## MgGa2Se2Te2 [C2], +1% biaxial strain in the (100) plane
hybrid DFT (HSE06) results
calculated band gap: 2.28 eV

## spinel Ni$_{2}$GeO$_{4}$, -1% biaxial strain in the (001) plane
mTASK results
calculated band gap: 2.73 eV

## Pt$_{2}$P$_{3}$N [P2$_{1}$, no. 4]
hybrid DFT (HSE06) results
calculated band gap: 0.79 eV

## Sn$_{3}$ZnO$_{4}$ [Amm2, no. 38], -3% biaxial strain in the (001) plane
DFT-LDA results
calculated band gap: 0.42 eV

## ordered AlSi$_{0.5}$Ge$_{0.5}$Te$_{3}$ [Cm, no. 8]
DD-r2SCANH results
calculated band gap: 1.84 eV

## Mg2Cd3Se2Te3 [Imm2], at 2 GPa
DFT-LDA results
calculated band gap: 0.95 eV

## BaMnWO6 [P312], -1% uniaxial strain along [11-20]
HSEsol results
calculated band gap: 3.63 eV

## LaLu$_{3}$N$_{2}$Se$_{2}$F$_{2}$ [Cm, no. 8], +1% biaxial strain in the (010) plane, other dimensions held
MS-B86bl results
calculated band gap: 1.81 eV

## LiY$_{2}$AuO$_{2}$Te$_{2}$ [P$\bar{4}$m2, no. 115], +1.6% uniaxial strain along [100]
OFR2 results
calculated band gap: 0.75 eV

## ordered Sr$_{0.5}$Ca$_{0.5}$O [P4/mmm, no. 123], at 2 GPa
DFT (PBEsol) results
calculated band gap: 3.18 eV

## ordered AlP$_{0.5}$As$_{0.5}$ [P$\bar{4}$m2, no. 115], -3% biaxial strain in the (110) plane
hybrid DFT (HSE06) results
calculated band gap: 1.88 eV

## SrZn$_{4}$Si$_{3}$ [P4/mmm, no. 123], on the lattice of CaZn4Si3
DFT (PBEsol) results
calculated band gap: 0.00 eV

## CoMo$_{3}$ [Immm, no. 71], -0.5% uniaxial strain along [001]
hybrid DFT (HSE06) results
calculated band gap: 0.00 eV

## YInGe2O7 [C2]
DFT (PBEsol) results
calculated band gap: 2.90 eV

## Ag2HgGeTe4 [I-4]
B1WC results
calculated band gap: 0.51 eV

## ordered Mg$_{0.5}$Cd$_{0.25}$Zn$_{0.25}$O [P$\bar{4}$m2, no. 115]
hybrid DFT (HSE06) results
calculated band gap: 2.91 eV

## Ta$_{2}$HfB$_{6}$ [P6/mmm, no. 191], on the lattice of Ta2NbB6
hybrid DFT (HSE06) results
calculated band gap: 0.00 eV

## Zr2N2S [P-3m1]
hybrid DFT (HSE06) results
calculated band gap: 1.47 eV
experimental value: Zr2N2S (P63/mmc): optical gap 2.9 eV (film, nanostructure, 99 nm, ellipsometry)

## VMoNbS$_{6}$ [Cm, no. 8]
rVV10 results
calculated band gap: 0.00 eV

## ordered Ga$_{0.5}$In$_{0.5}$As$_{0.5}$Sb$_{0.5}$ [P3m1, no. 156], +1.5% biaxial strain in the (11-20) plane, other dimensions held
DFT-LDA results
calculated band gap: 0.00 eV

## zincblende MgS
DFT (PBEsol) results
calculated band gap: 3.33 eV

## Ba$_{2}$TlVO$_{6}$ [Fm$\bar{3}$m, no. 225]
DFT (PBEsol) results
calculated band gap: 1.50 eV

## ordered Sc$_{0.2}$Ga$_{0.6}$In$_{0.2}$N [Imm2, no. 44]
vdW-DF2 results
calculated band gap: 0.29 eV

## wurtzite CdSe [P6$_{3}$mc, no. 186], +1% uniaxial strain along [1-100]
M05-2X results
calculated band gap: 3.81 eV
experimental value: unstrained CdSe (P63mc): band gap 1.7 eV (300 K)

## Ni$_{5}$AuSn$_{6}$ [R$\bar{3}$, no. 148], -0.75% biaxial strain in the (0001) plane
hybrid DFT (HSE06) results
calculated band gap: 0.00 eV

## scheelite-type CaWO$_{4}$, +1.12% shear strain between [110] and [001]
hybrid DFT (HSE06) results
calculated band gap: 5.83 eV

## ordered In$_{0.75}$Al$_{0.25}$P$_{0.5}$Sb$_{0.5}$ [Cm, no. 8]
rSCAN results
calculated band gap: 0.50 eV

## ZrSe2 [R-3m]
r2SCAN+D3(BJ)-ATM results
calculated band gap: 0.59 eV
experimental value: ZrSe2 (P-3m1): band gap 1.18 eV

## Ti$_{4}$MoCu$_{3}$ [P4/mmm, no. 123]
DFT (PBEsol) results
calculated band gap: 0.00 eV

## Nb$_{2}$MoPt [P4/mmm, no. 123], on the lattice of Nb2MoCu
M06-SX results
calculated band gap: 0.00 eV

## ZnAgCu [I4mm, no. 107]
r2SCAN+SOC results
calculated band gap: 0.00 eV

## InGaBP$_{3}$ [P3m1, no. 156], -3% uniaxial strain along [0001]
GW (G0W0 from PBEsol) results
calculated band gap: 0.60 eV